DFT results

chalcopyrite magnesium germanium diphosphide, substitutional bromine on the phosphorus site, 1 in 16 by mBEEF → theoretical widest gap in the density of states around E<sub>F</sub> 0.991 eV, theoretical gap between the highest occupied and lowest unoccupied levels 0.642 eV [measured: undoped MgGeP2 (sphalerite, F-43m): band gap = 2.0 eV]
ordered Hf<sub>0.75</sub>Ti<sub>0.25</sub>P, (11-20) film, about 7 Å thick by HSE06 → density of states within about 0.2 eV of the Fermi energy 0.433 states/eV per atom
monoclinic SrAuSbTe<sub>3</sub> (010) (#11), 11.0 Å film by HSE06 → mean distance to the closest neighbouring atom 2.850 angstrom, film thickness measured between the outermost atomic centers 10.05 angstrom, min. internuclear distance 2.662 angstrom
tetragonal AuAgIn (#107), neutral silver-on-gold antisite defect, 27-atom cell, from the pure elements by AM05 (remark: doubtful: it includes the strain energy of another functional's geometry) → defect formation energy 0.25 eV
Ge (P43212), Be substituting for Ge (site 2 of 2), 1 in 24 by PBEsol → cell length a 5.922 angstrom, cell length c 6.748 angstrom, average distance from the dopant site to its 4 nearest neighbors 2.294 angstrom, per-atom volume change ΔV/V<sub>0</sub> -2.881 %
monoclinic Sc<sub>6</sub>SiAs<sub>2</sub>Se<sub>3</sub> (#12), neutral selenium monovacancy (site 1 of 2), 36-atom cell by PBEsol → density of states within about 0.4 eV of the Fermi energy 0.362 states/eV per atom
rhombohedral Hf<sub>2</sub>Al<sub>2</sub>Si<sub>2</sub>C<sub>5</sub> (#160) by PBEsol → density of states within about 0.4 eV of the Fermi energy 0.165 states/eV per atom
monoclinic LuSc<sub>3</sub>HfN<sub>4</sub> (#8) by PET-OMat-S (machine-learned potential) → E<sub>form</sub> -1.71 eV atom⁻¹
tetragonal Ti<sub>3</sub>Ir<sub>2</sub>Pd (#123) by r2SCAN+SOC (remark: doubtful: it includes the strain energy of another functional's geometry) → E<sub>form</sub> -0.81 eV atom⁻¹
rhombohedral Pb<sub>2</sub>ZrNbO<sub>6</sub> (#160), substitutional copper on the lead site (site 1 of 2), 1 in 8 by HSE06 (remark: doubtful: the cell isn't fully relaxed) → density of states within about 0.4 eV of the Fermi energy 0.262 states/eV per atom
cubic ScPtAgIn (110) (#216), 11.6 Å film by LDA → E<sub>vac</sub> − E<sub>F</sub> 4.42 eV
rhombohedral MgAgCl<sub>3</sub> (10-11) (#148), 10.7 Å film by HSEsol → electron affinity 3.53 eV
cubic zinc dioxide (ZnO<sub>2</sub>) (#205), substitutional germanium on the zinc site, 1 in 8 by HSE06 → theoretical widest gap in the density of states around E<sub>F</sub> 3.455 eV, theoretical gap between the highest occupied and lowest unoccupied levels 3.455 eV [measured: ZnO2 (Pa-3): band gap = 4.6 eV (nanostructure, optical absorption)]
orthorhombic LaCuO<sub>3</sub> (010) (#57), 12.6 Å film by vdW-DF-C09 → electron affinity 4.24 eV
trigonal Sn<sub>3</sub>GeS<sub>3</sub>Se<sub>5</sub> (#156), substitutional indium on the tin site (site 2 of 3), 1 in 12 by HSE06 (remark: doubtful: it includes the strain energy of another functional's geometry) → substitutional energy 0.55 eV
orthorhombic MnFe<sub>8</sub>Pt<sub>3</sub> (#65), neutral platinum monovacancy (next to 10 Fe and 2 Mn), 24-atom cell by HSE06 (remark: not the ground state) → density of states within about 0.4 eV of the Fermi energy 0.330 states/eV per atom, spin polarisation of the electronic states near the Fermi level -45.37 %, total magnetic moment per cell 59.55 Bohr magnetons, largest local magnetic moment (spin contribution) 4.032 Bohr magnetons
tetragonal Hf<sub>4</sub>AlP (100) (#97), 9.8 Å film by PBEsol → theoretical energy gap 0.00 eV
Rh7Sn (Fm-3m), In substituting for Sn, 1 in 4 by BEEF-vdW → density of states within about 0.4 eV of the Fermi energy 1.138 states/eV per atom
RbAlS2 (Ama2) by PBEsol → E<sub>form</sub> -1.29 eV atom⁻¹
Sr2CoCuP2 (P-6m2), (11-20) surface, 5.9 Å film by HSE12s → total magnetic moment per atom 0.33 μB per atom
monoclinic BaCuCrTe<sub>3</sub> (010) (#11), 10.5 Å film by r²SCAN → largest local magnetic moment (spin contribution) 3.416 Bohr magnetons
trigonal WMoS<sub>2</sub>Se<sub>2</sub> (#156), substitutional antimony on the selenium site (next to 3 Mo), 1 in 8 by DD-r2SCANH (remark: doubtful) → total magnetic moment per cell 0.500 Bohr magnetons, largest local magnetic moment (spin contribution) 0.096 Bohr magnetons
Zr4FeAg (P4/mcc) by PBEsol → elastic tensor component C<sub>33</sub> 139.1 GPa, elastic tensor component C<sub>44</sub> 25.28 GPa, isotropic Poisson ratio (VRH) 0.401, longitudinal sound velocity v<sub>l</sub> (polycrystalline) 4.320 km s⁻¹, transverse wave speed c<sub>T</sub> in a polycrystalline solid 1.755 km s⁻¹, Debye temperature (elastic) 220.5 K
tetragonal LaCoC<sub>2</sub> (#76) by r²SCAN → cell length a 3.864 angstrom, cell length c 14.46 angstrom